{"compound": "(001) BaCaSiS₄ surface", "space_group": "P2₁/m", "system": "top layer Ba, then S, from the bulk band edges", "method": "r²SCAN+rVV10", "electron affinity [eV]": 0.67}
{"compound": "Ba₄PtTi₂O₁₀", "space_group": "Cmce", "method": "r2SCAN", "volume [Å³ per atom]": 15.0, "observed": "volume 14.81 Å³/atom (diffraction)"}
{"compound": "Sc₄C₃", "space_group": "I-43d", "system": "H interstitial defect (Hᵢ), under the most favorable growth conditions for the defect", "method": "r²SCAN with HSE06 band edges", "formation energy with Fermi level in mid gap [eV]": 1.47}
{"compound": "(110) Ca₂PtO₄ surface", "space_group": "Pbam", "system": "top layer Ca, then O, from the bulk band edges", "method": "HSE06", "electron affinity [eV]": 1.14}
{"compound": "(001) Ba₃GeO surface", "space_group": "I4/mcm", "system": "top layer a half layer of Ba₂O, then BaGe, from the bulk band edges", "method": "r²SCAN+rVV10", "ionization energy [eV]": 2.16}
{"compound": "α-alumina", "system": "O–Y complex (Oᵢ–Y_Al)", "method": "HSE06", "net spin moment (charge +2) [μB]": 2, "net spin moment (charge +1) [μB]": 1, "net spin moment (charge 0) [μB]": 0}
{"compound": "MnTe2O5", "space_group": "Pbcn", "system": "neutral O vacancy, site 8d at 0.19 0.21 0.19, O-rich", "method": "r²SCAN+U", "formation energy [eV]": 3.02}
{"compound": "(01-1) KTiCl₃ surface", "space_group": "P1", "system": "top layer K₂Cl₃, then K, from the bulk band edges", "method": "r²SCAN+U+rVV10", "ionization energy [eV]": 3.68}